- ZrWC (Ima2): PET-OMAD-S (machine-learned potential) V/N 13.0 A^3/atom
- NaCuO (P4/mmm): DFT-PBEsol isotropic shear modulus μ (Hill approximation) 37.60 GPa, VRH Young's modulus 94.65 GPa, largest normal-mode wavenumber at the simulation cell's Brillouin-zone center 776.5 cm^-1, isotropic Poisson ratio (VRH) 0.259, longitudinal sound speed in the polycrystalline material 5.340 km s⁻¹, vt (polycrystal) 3.047 km s⁻¹
- Cs2MnS2 (Ibam): PET-OMat-S (machine-learned potential) V/N 34.0 A^3/atom [measured: volume = 33.54 Å³/atom (diffraction)]
- CrMn2BSi (I4/mcm): DFT-PBE formation enthalpy -0.12 eV/atom
- LaYSc2O6 (P4/mmm): SevenNet-0 (machine-learned potential) formation enthalpy -3.24 eV/atom
- Ca2BiCl (P3m1): DFT-PBEsol B0 28 GPa
- cobalt(II) bromide, 2D form: WC magnetization M 0.98 μ_B/atom
- PbSiCSn (P3m1): DFT-PBE V/N 22.6 A^3/atom
- ZrW2TiSi4 (Pmm2), at 4 GPa: RPBE average DOS within approximately ±0.2 eV of the Fermi level 0.408 states/eV per atom
- WTiO4 (I-4m2): DFT-PBE average DOS within approximately ±0.2 eV of the Fermi level 0.344 states/eV per atom
- Hf4Ti2C3N3 (Pm), +4.5% shear strain between [001] and [010]: TPSS average DOS within approximately ±0.4 eV of the Fermi level 0.268 states/eV per atom
- anti-CdCl2-type cesium oxide (R-3m), at 4 GPa: DFT-PBE electron effective mass m* 0.34 m₀